DFT results

At the r2SCAN meta-GGA level, RbBa$_4$Nb$_{13}$O$_{22}$ [I4mm, tetragonal] shows a volume per atom of 14 Å³ per atom.
According to r2SCAN+rVV10, SiS$_2$F$_{12}$ [R$\bar{3}$, rhombohedral] has a volume per atom of 13 Å³ per atom.
At the r2SCAN meta-GGA level, K$_3$V(O$_2$)$_4$ [I$\bar{4}$2m, tetragonal] shows a volume per atom of 14 Å³ per atom.
At the r2SCANh level, Mg$_3$CdS$_4$ [P$\bar{4}$3m, cubic] shows a volume per atom of 23 Å³ per atom.
At the r2SCAN meta-GGA level, Maddrell's salt (NaPO$_3$) shows a volume per atom of 13 Å³ per atom. When NaPO3 (Pnma) is measured, the volume is 13.46 Å³/atom (diffraction).
According to r2SCAN meta-GGA, CaBAsO$_5$ [P3$_1$, trigonal] has a volume per atom of 11 Å³ per atom.
At the r2SCAN meta-GGA level, Ti4Hg2TlC3 [R3m] shows a volume per atom of 15 Å³ per atom.
At the r2SCAN meta-GGA level, TiVC [I-42d] shows a volume per atom of 12 Å³ per atom.
At the r2SCAN+U+rVV10 level, Pb$_2$NiF$_6$ [P$\bar{3}$m1, trigonal] shows a volume per atom of 13 Å³ per atom.
At the r2SCAN+U level, VMoO$_5$ [Pnma, orthorhombic] shows a volume per atom of 15 Å³ per atom. In the lab, VMoO5 (P4/n) shows a volume of 13.30 Å³/atom (diffraction).
According to r2SCAN meta-GGA, LuY3Ti4O14 [R-3m] has a volume per atom of 12 Å³ per atom.
At the r2SCAN+U level, Ba3Ni2PtO9 [P63/mmc] shows a volume per atom of 14 Å³ per atom.